DFT results

compound	symmetry	system	functional	bulk elastic modulus [GPa]	expt.
HfZrNi4B4 (hafnium zirconium nickel boride)	P4/mmm, tetragonal	treated as non-magnetic	r2SCAN	250	-
Al2AsP	I-42d, tetragonal	-	r2SCAN+rVV10	85	-
Li2Mn3O7	P-1	-	r2SCAN+U	99	-
Fe4Al3Si (iron aluminum silicide)	P4/mmm, tetragonal	-	r2SCAN	166	-
Hf3ZrO	Cm	-	r2SCAN	139	-
MgNiSnO4 (magnesium nickel tin oxide)	P4122, tetragonal	-	r2SCAN	160	-
Al4SiC4	Pnma, orthorhombic	-	r2SCAN	181	Al4SiC4 (P63mc): bulk modulus = 182 GPa (powder, 295 K, energy-dispersive synchrotron X-ray diffraction to 6 GPa)
Ti4GaC2 (titanium gallium carbide)	Cmcm, orthorhombic	-	r2SCAN	179	-
MnCu8	I4/mmm	-	r2SCAN	151	-
Mn2FeTaO6	R3	-	r2SCAN+U	182	-
SiAsSe	C2/m	-	r2SCAN+rVV10	25	-
Th3B2C3	P2/m	-	PBEsol	124	-
TiV2O4 (titanium vanadium oxide)	P-1, triclinic	-	r2SCAN+U	166	-
MgPt2Si2 (magnesium platinum silicide)	C2/m, monoclinic	-	r2SCAN	147	-
Na8As2Se	C2/m, monoclinic	-	r2SCAN+rVV10	23	-
TiTa2C3	P-3m1	-	r2SCAN	310	-
intermetallic Fe3Co4Ga	P4/mmm, tetragonal	-	PBEsol	212	-
intermetallic TiCoRuAl	F-43m, cubic	-	r2SCAN	216	-
Ca5Se4S	Immm, orthorhombic	-	r2SCAN	54	-
Gd3MoO7 (gadolinium molybdenum oxide)	P212121, orthorhombic	-	r2SCAN+U	125	-
AgIn3As2Se2	P-4m2, tetragonal	-	r2SCAN+rVV10	56	-
Rb2Sr(CO3)2	R-3m, rhombohedral	-	r2SCAN	43	-
barium platinate	P63mc, hexagonal	-	r2SCAN	71	-
intermetallic Hg2InBi5	Cm, monoclinic	-	r2SCAN+rVV10	38	-